rev-vdW-DF2 gives zirconium dodecaboride (ZrB$_{12}$) [Fm$\bar{3}$m] an elastic constant C$_{33}$ of 437 GPa, an elastic constant C$_{44}$ of 253 GPa and an elastic constant C$_{66}$ of 253 GPa. Experimentally, it has a C44 of 265 GPa (low-temperature measurement). DFT-PBEsol gives CsSmGeSe$_4$ [P2$_1$2$_1$2$_1$] a cell volume per atom of 30.7 Å3/atom. In the lab, it shows a volume of 31.04 Å³/atom (298 K, diffraction). revTPSS gives Tm2CdS4 [Fd-3m] a cell volume per atom of 24.6 Å3/atom. HSEsol predicts that La$_3$CuO$_2$S$_3$ [Pnma] has a cell volume per atom of 18.7 Å3/atom. Experimentally, it has a volume of 19.20 Å³/atom (diffraction). DFT (LDA) predicts that kotoite-type trimagnesium diborate has an ε$_{inf}$ of 2.93. DFT (LDA) gives Cr$_5$B$_3$ [I4/mcm] a cell volume per atom of 8.7 Å3/atom. Experiment gives it a volume of 9.18 Å³/atom (diffraction). BEEF-vdW predicts that ScAlO3 perovskite [Pnma] has a cell volume per atom of 9.6 Å3/atom. Measurements on ScAlO3 (Pnma) find a volume of 9.30 Å³/atom (293 K, diffraction). DFT-PBE predicts that rock-salt europium monoselenide has a formation enthalpy of -2.04 eV/atom. Experimentally, EuSe (Fm-3m) has a formation enthalpy of -450.4 kJ/mol (298.15 K, derived from mean atomisation enthalpy, Knudsen effusion mass spectrometry). DFT-PBE predicts that spinel cadmium thiochromite [Fd$\bar{3}$m] has a cell volume per atom of 19.6 Å3/atom. Experimentally, it has a volume of 19.05 Å³/atom (diffraction). BEEF-vdW gives Zn2MoO4(TeO3) [P21] a cell volume per atom of 15.3 Å3/atom. As measured, it has a volume of 14.14 Å³/atom (293 K, diffraction). LAK gives galena (lead monosulfide) [Fm$\bar{3}$m] an elastic constant C$_{33}$ of 117 GPa, an elastic constant C$_{44}$ of 21.1 GPa and an elastic constant C$_{66}$ of 21.1 GPa. Experiment gives PbS (Fm-3m) a C44 of 24.8 GPa (cubic). B3LYP gives rock-salt TmTe [Fm-3m] (4f electrons in the valence) a bulk modulus K of 35 GPa. In experiments on it, the bulk modulus is 38 GPa (single crystal, 300 K, from (c11+2c12)/3). rVV10 predicts that zircon (ZrSiO$_4$) has an a-axis length of 6.680 Å and a c-axis lattice parameter of 6.067 Å. When it is measured, a = 6.604, c = 5.979 Å (zircon, synthetic). HSEsol gives GdFeO3 [Pnma] a highest zone-center phonon frequency with LO-TO splitting of 682 cm^-1. vdW-DF2 gives ThRh3 [Pm-3m] a cell volume per atom of 19.5 Å3/atom. In the lab, it shows a volume of 17.73 Å³/atom (diffraction). vdW-DF3-opt2 gives Ba$_2$ZnV$_2$O$_8$ [P2$_1$/c] a theoretical min. direct gap of 3.44 eV.